Computed values

spinel CuTi$_{2}$S$_{4}$ by DFT-LDA → V/N 16.7 Å^3/atom [experimental value: volume = 17.89 Å³/atom (293 K, diffraction)]